## Ac2N2NpTe2 (space group C2/m, no. 12)
r2SCAN+rVV10 results
cell volume per atom: 26 Å3/atom

## Co3FeLi4O16P4 (space group Pm, no. 6)
r2SCAN+U results
cell volume per atom: 10 Å3/atom

## Li2AlVO4 (space group P-1)
r2SCAN+U results
cell volume per atom: 9 Å3/atom

## Ca2(SO4)2·H2O (space group C2, no. 5)
r2SCAN meta-GGA results
cell volume per atom: 12 Å3/atom
experiment: volume = 11.73 Å³/atom (diffraction)

## B4Bi4O14 (space group P-1, no. 2)
r2SCAN meta-GGA results
cell volume per atom: 15 Å3/atom

## CoGa3Ni (space group P2/m, no. 10)
r2SCAN meta-GGA results
cell volume per atom: 14 Å3/atom

## BiIn2MnS6 (space group P2_1/m, no. 11)
r2SCAN+rVV10 results
cell volume per atom: 24 Å3/atom

## B4Ru5Ti2 (space group Pbam, no. 55)
r2SCAN meta-GGA results
cell volume per atom: 11 Å3/atom

## C5H5BF3NO (space group P-1, no. 2)
r2SCAN+rVV10 results
cell volume per atom: 9 Å3/atom
experiment: volume = 10.15 Å³/atom (93 K, diffraction)

## FrLaMnTe3 (space group Cmcm, no. 63)
r2SCAN+rVV10 results
cell volume per atom: 40 Å3/atom

## CoFe2Ni9 (space group P4/mmm, no. 123)
r2SCAN meta-GGA results
cell volume per atom: 11 Å3/atom

## Al2Au4ScTi (space group P4/mmm, no. 123)
r2SCAN meta-GGA results
cell volume per atom: 17 Å3/atom

## RbMnO4 (space group Pnma)
r2SCAN meta-GGA results
cell volume per atom: 17 Å3/atom
experiment: volume = 17.42 Å³/atom (diffraction)

## rock-salt lanthanum monoxide
r2SCAN meta-GGA results
cell volume per atom: 17 Å3/atom

## AgBaIn5 (space group P4/mmm, no. 123)
r2SCAN meta-GGA results
cell volume per atom: 28 Å3/atom

## BHf2Sb (space group P6_3/mmc, no. 194)
r2SCAN meta-GGA results
cell volume per atom: 18 Å3/atom